MnCl$_{2}$ [I-42d] by r2SCAN+U => maximum altermagnetic spin splitting 0.10 eV, altermagnetic (AM) stabilisation energy ΔE = min(E$_{non}$-AM) − min(E$_{AM}$) 10.7 meV per magnetic atom
GdPS [Pnma] by GGA-PBE => theoretical energy band gap 0.00 eV
Mn$_{3}$CBi [Pm-3m] by r²SCAN (remark: the magnetic order is undecided) => magnetic moment 0.00 Bohr magnetons per atom
Tl2SnS3 [P21/m] by G0W0 with spin-orbit coupling => theoretical energy band gap 1.29 eV; vs experiment: Tl2SnS3 (C2/m): band gap 1.44 eV (indirect)
MgTi$_{2}$C [P6$_{3}$/mmc] by r²SCAN => V/N 15.5 Å³/atom
Co3Cr2F15 [Pnma], transition: Néel by r2SCAN+U fit to orders => Néel temperature in the mean-field approximation from a fit to the energies of magnetic configurations 493 K, Weiss constant from a fit to ordered spin states -421 K, magnon bandwidth from energy mapping 68 meV, magnon velocity from energy mapping 13.5 km s⁻¹
Sb$_{3}$AsS$_{6}$ [P-1] by r2SCAN+rVV10 => mass density 4.12 g/cm³, energy relative to competing phases 26 meV atom⁻¹, cohesive energy per atom 3.25 eV per atom
I$_{2}$O$_{5}$ [P2$_{1}$/c] by r2SCAN+rVV10 => rigidity modulus 21 GPa, E 51 GPa
L12 VIr$_{3}$ by r²SCAN => rigidity modulus 234 GPa, E 574 GPa
RbMg8Se8Br [Imm2] by r2SCANh => E$_{f}$ -1.50 eV per atom
Li$_{8}$Fe$_{3}$N$_{6}$ [C2/c] by r²SCAN => V/N 9.7 Å³/atom
TaPdIn [F-43m] by r²SCAN => mass density 11.23 g/cm³, energy relative to competing phases 278 meV atom⁻¹, cohesive energy per atom 4.92 eV per atom
Sc$_{2}$(SO$_{3}$)$_{3}$ [P6$_{3}$/m] by r²SCAN => V/N 15.3 Å³/atom
KLuF4 (potassium lutetium tetrafluoride) [No. 11] by r²SCAN => magnetic moment 0.00 Bohr magnetons per atom
SrAlSbTe$_{4}$ [P6$_{3}$mc] by r²SCAN => mass density 4.98 g/cm³, energy relative to competing phases 108 meV atom⁻¹, cohesive energy per atom 3.17 eV per atom
ThMnPdGe$_{2}$ [I-4m2] by r²SCAN => V/N 18.9 Å³/atom
Na$_{2}$TiTeO$_{6}$ [R3] by GGA-PBE => V/N 12.9 Å³/atom
AgVP$_{2}$Se$_{6}$ [C2] by r2SCAN+rVV10 (remark: the magnetic order is undecided) => max. atomic moment 1.85 μ_B, magnetization 0.10 T, energy of the lowest non-ferromagnetic order relative to the ferromagnetic state 1 meV per magnetic atom; vs experiment: saturation moment per atom 0.15 μB (isothermal magnetization)
VNiB [Pnma] by r²SCAN => mass density 7.09 g/cm³, energy relative to competing phases 36 meV atom⁻¹, cohesive energy per atom 5.75 eV per atom, density of states at the Fermi energy 0.19 per eV per atom
NaCaSbO4 [P2/m], compare: mixture by PBEsol against the same mixture => ΔE vs. competing-phase mixture (PBEsol) 2 meV atom⁻¹
AgInGeS4 [I-4] by r2SCAN+rVV10 => energy relative to competing phases 9 meV atom⁻¹
Ba2TaO3N [Immm] by DD-r2SCANH with spin-orbit coupling => theoretical energy band gap 2.32 eV
AcSnN [C2/m] by r2SCAN+rVV10 => magnetic moment 0.00 Bohr magnetons per atom
LiAgCr$_{2}$O$_{4}$ [P-3m1] by r²SCAN => magnetic moment 0.00 Bohr magnetons per atom
Ag$_{2}$CdSe$_{2}$ [P2$_{1}$] by r2SCAN+rVV10 => V/N 23.0 Å³/atom
NaBaPO$_{4}$ [I-4] by GGA-PBE => E$_{f}$ -2.53 eV per atom
ScMgNiAl [Cmc2$_{1}$] by r²SCAN => theoretical energy band gap 0.00 eV
Si by r²SCAN => mass density 2.31 g/cm³, energy relative to competing phases 0 meV atom⁻¹, cohesive energy per atom 4.67 eV per atom; vs experiment: density 2.33 g/cm³ (bulk), cohesive energy 4.55 eV per atom (diamond)
Pb(AsF$_{6}$)F [P-1] by r2SCAN+rVV10 => ΔE for F$_{2}$ release 5.45 eV per molecule, mass of F$_{2}$ liberated in step 1 per unit mass of starting material 9.2 %
BaCuSeF [P4/nmm] by HSE => magnetic moment 0.00 Bohr magnetons per atom
TlO [P4mm] by rev-vdW-DF2 => magnetic moment 0.00 Bohr magnetons per atom
Li4SiS4 [P42/nmc] by GGA-PBEsol => magnetic moment 0.00 Bohr magnetons per atom